Computed values

wurtsalt ZnZrN$_{2}$ (space group P3m1, No. 156); r2SCAN; density 6.24 g/cm³; energy above competing phases -57 meV/atom; cohesive energy 5.31 eV/atom
La5Pb2Ge2 (space group Cmce), (201) surface; r2SCAN; surface energy 0.86 J/m2
CsNaSn2Sb2 (space group P3m1), temperature: 600, bands: hse06, carriers: electrons, doping: 19; strained cells' levels (r2SCAN, without spin-orbit coupling); electrons' deformation potential 1.8 eV
ZnTh6S4 (space group Cmcm); r2SCAN; mean ε2 of the transitions between bands from 800 to 2500 nm 47.8; mean absorption of a small sphere in water from 700 to 1350 nm 4.4 μm² per μm³; mean absorption of a small sphere in water from 400 to 700 nm 31.5 μm² per μm³
Te$_{4}$S (space group C2, No. 5); r2SCAN+rVV10; lattice thermal conductivity in its best direction at 300 K by the Boltzmann equation in r2SCAN 1.55 W/(m K)
Cs$_{7}$Li$_{4}$TlTa$_{4}$O$_{16}$ (space group P1, No. 1); r2SCANh; calculated band gap 5.03 eV
ZnGeAs$_{2}$ (space group P-42c, No. 112); r2SCAN+rVV10; volume 22.2 Å³/atom [expt.: ZnGeAs2 (I-42d): volume = 22.40 Å³/atom (diffraction)]
CaCr2O7 (space group P21); r2SCAN; formation energy -2.15 eV/atom
K$_{2}$TaNbO$_{6}$ (space group R3m, No. 160); HSE06; calculated least direct gap 3.73 eV; density 5.81 g/cm³; energy above competing phases 4 meV/atom
CrOs$_{3}$B$_{8}$ (space group P6$_{3}$/mmc, No. 194); r2SCAN; resistivity at 300 K of a square wire 8 nm wide in r2SCAN 10.1 μΩ cm
GeV2O4 (space group Fd-3m), temperature: 300; Boltzmann equation in PET-OMat, on a structure that the potential relaxed and DFT didn't; share of the lattice thermal conductivity that is tunnelling between modes at 300 K by the Boltzmann equation in a learned potential 2.06 %; share of the heat-carrying phonons' scattering that is by four-phonon collisions at 300 K by the Boltzmann equation in a learned potential 2.5 %; free path beyond which half of the heat is carried at 300 K by the Boltzmann equation in a learned potential 92.6 nm; lattice thermal conductivity along a at 300 K by the Boltzmann equation in a learned potential 32.63 W/(m K); lattice thermal conductivity along b at 300 K by the Boltzmann equation in a learned potential 32.63 W/(m K); lattice thermal conductivity along c at 300 K by the Boltzmann equation in a learned potential 32.63 W/(m K)
Ni$_{3}$ZnGaGe (space group P-6m2, No. 187); r2SCAN; volume 13.8 Å³/atom